Within r2SCAN, a (110) slab of nantokite (copper(I) chloride) (film 5.6 angstroms in thickness) is found to have an electron affinity (EA) of 3.72 eV.
The (001) surface of Ga2Al2SiO8 (C2/m) (14.9 Å film) was studied in r2SCAN+D4, where its electron affinity (EA) equals 4.42 eV.
The (010) surface of beta-Ga2Se3 (Cc) (11.7 Å film) was studied in HSE06@PBE, where its electron affinity (EA) equals 3.78 eV.
Within PBE, the titanium disulfide (110) surface (Pca2₁, no. 29) (film 12.7 angstroms in thickness) is found to have an electron affinity (EA) of 4.92 eV.
A sheet of WSSe (P3m1) (3 layers) was studied in PBE (remark: doubtful), where its electron affinity (EA) equals 3.91 eV.
the chalcopyrite zinc germanium phosphide (110) surface (film 3.9 angstroms in thickness) was studied in PBEsol, where its electron affinity (EA) equals 4.45 eV. Experiment gives ZnGeP2 (I-42d) an electron affinity of 3.58 eV.
Within PBE+D3(BJ), the zinc-blende gallium phosphide (110) surface (film 7.7 angstroms in thickness) is found to have an electron affinity (EA) of 4.11 eV. In the lab, it shows an electron affinity of 3.74 eV ((110) face, photoemission ionisation energy less the band gap).
Within PBEsol, the rock-salt barium selenide (110) surface (film 13.9 angstroms in thickness) is found to have an electron affinity (EA) of 2.31 eV. When BaSe (cubic, Fm-3m) is measured, the electron affinity is 0.95 eV (298 K).
Within HSE06, an ultrathin sheet of WMoTe₄ (Pmmn, no. 59) (1L nanosheet) is found to have an electron affinity (EA) of 3.51 eV.
Within r2SCAN, the polar orthorhombic hafnium oxide (100) surface (Pca2₁, no. 29) (film 5.3 angstroms in thickness) is found to have an electron affinity (EA) of 3.07 eV. In experiments on HfO2 (phase not stated), the electron affinity is 2.7 eV.
Within LAK, the Al₂AsSb (11-20) surface (R3m, no. 160) (film 12.7 angstroms in thickness) is found to have an electron affinity (EA) of 3.99 eV.
An ultrathin sheet of Sb₄S₃Te₃ (Cm, no. 8) (2 layers thick) was studied in PBE+D3(BJ) (remark: doubtful), where its electron affinity (EA) equals 5.52 eV.
The (110) surface of HgTe (F-43m) (9.2 Å film) was studied in MS2, where its electron affinity (EA) equals 4.23 eV. Experiment gives HgTe (F-43m) an electron affinity of 5.5 eV.
the CuPt-ordered GaAlAs₂ (11-20) surface (film 4.1 angstroms in thickness) was studied in PBE+D3(BJ), where its electron affinity (EA) equals 3.68 eV.
An ultrathin sheet of In₂Sb₂S₃Te₃ (Cm, no. 8) (1L nanosheet) was studied in PBE0@PBE (remark: doubtful), where its electron affinity (EA) equals 4.40 eV.
Within PBE, the (11-20) surface of RbKCl2 (R-3m) (6.8 Å film) is found to have an electron affinity (EA) of 1.52 eV.